DFT results

Calculations on the monoclinic CdHgZn2S4(010) surface (Cm, monoclinic) (9.9-Å-thick slab) with PBE+D3 yield a computed direct gap E_g,dir of 1.663 eV.
With PBEsol, we obtain for the orthorhombic MoFeP(010) surface (Pnma, orthorhombic) (5.5-Å-thick slab) (remark: doubtful) a mean density of states in a window of roughly ±0.2 eV centred on E_F of 1.247 states/eV per atom.
In the lab, PtS2 (1T layered, P-3m1) shows a band gap of 1.03 eV (few layers, film, 3.8 nm, 77 K, STS). With LDA, we obtain for a 2D sheet of trigonal PtS2 (platinum disulphide) (P-3m1, trigonal) (3L) a computed VBM–CBM gap of 0.49 eV.
Calculations on monoclinic AlNbAs2Br2 (Pm, monoclinic) with PET-MAD-S 1.6+D3(BJ) (machine-learned potential) yield a polycrystalline shear modulus in the Voigt-Reuss-Hill approximation of 13.18 GPa and an E_VRH of 34.03 GPa.